Calculated properties

WMoRhPt in Pmmm, orthorhombic by GAM => volume 15.1 Å³/atom
Cu2HgSnTe2Se2 in Fmm2, orthorhombic by r2SCAN+SOC => volume 27.4 Å³/atom
zinc selenide in Fm-3m, cubic, +1% equibiaxial strain in (001) by TPSS => volume 18.9 Å³/atom [measured: unstrained ZnSe (F-43m): volume = 22.76 Å³/atom (diffraction)]
YAgS2 in P3m1, trigonal by SCAN+rVV10 => volume 22.9 Å³/atom
Pd3PtAg2S6 in P-3m1, trigonal by PET-OMat-S (machine-learned potential) => volume 18.9 Å³/atom
ordered Ba0.5Sr0.5PbO3 in Imm2, orthorhombic by GGA-PBEsol => volume 15.2 Å³/atom
Ti3Sn2S5Se5 in P3m1, at 8 GPa by r2SCAN+D3(BJ) => volume 19.2 Å³/atom
tricopper antimonide in I4/mmm, tetragonal by r²SCAN => volume 14.5 Å³/atom
triclinic CaGe2O5, +2% equibiaxial strain in (100) by HSE06 => volume 11.8 Å³/atom [measured: unstrained CaGe2O5 (P-1): volume = 11.35 Å³/atom (diffraction)]
Cd2OS in P3m1, trigonal, 0.5 GPa by SevenNet-l3i5 (machine-learned potential) => volume 21.1 Å³/atom
CsSrIrH6 in F-43m, cubic by r²SCAN => volume 15.2 Å³/atom
ZrPtGe2 in P4/nmm, tetragonal by vdW-DF3-opt1 => volume 17.1 Å³/atom
W3Ta in Ama2 by r²SCAN => volume 16.6 Å³/atom
Mg2Zn5S7 in R3m by SOGGA => volume 19.9 Å³/atom
Ta5NbN6 in I4/mmm by HSE06 => volume 12.6 Å³/atom
L10 AuCu in P4/mmm, -1.6% uniaxial strain along [001] by GGA-PBEsol => volume 14.2 Å³/atom [measured: unstrained AuCu (P4/mmm): volume = 14.39 Å³/atom (diffraction)]
lithium thioantimonate in I-42m, tetragonal by r2SCAN+D4 => volume 21.4 Å³/atom
ordered AgGaS0.5Se1.5 in C2, monoclinic, +0.8% equibiaxial strain in (001) by GGA-PBEsol => volume 23.4 Å³/atom
HfRu2In in Immm, orthorhombic by HSE06 => volume 16.5 Å³/atom
K2CdGeS4 in I-4, tetragonal by GGA-PBEsol => volume 26.4 Å³/atom
Al2C in P63/mmc by SevenNet-0 (machine-learned potential) => volume 13.0 Å³/atom
Zr2VN3 in Amm2 by HSE06 => volume 10.9 Å³/atom
Na2CdCl4 in Cmmm, orthorhombic by r2SCAN+D4 => volume 24.5 Å³/atom
Ag3VTe4 in P-43m, cubic by PET-MAD-S 1.6 (machine-learned potential) => volume 33.9 Å³/atom
Pt8Cu in I4/mmm by GFN1-xTB (tight binding) => volume 16.8 Å³/atom
Ti3GeTe8 in P2 by GGA-PBEsol => volume 26.7 Å³/atom
ordered SnPTe0.5Se0.5 in Imm2, orthorhombic by HSE06 => volume 25.7 Å³/atom
blue gold (AuIn2), +1.6% strain applied along the [111] axis by HISS => volume 23.5 Å³/atom [measured: unstrained AuIn2 (Fm-3m): volume = 22.91 Å³/atom (diffraction)]
ordered MgGe2S1.5Se1.5 in Cm, monoclinic by GGA-PBEsol => volume 20.1 Å³/atom
GaPSSe3 in P1, triclinic, +0.5% equibiaxial strain in (001) by PET-MAD-S 1.6 (machine-learned potential) => volume 25.9 Å³/atom
SrMn2Bi2 in I4/mmm, at 0.5 GPa by HSE06 => volume 28.9 Å³/atom
Hf3TiO8 in Immm by TM => volume 12.0 Å³/atom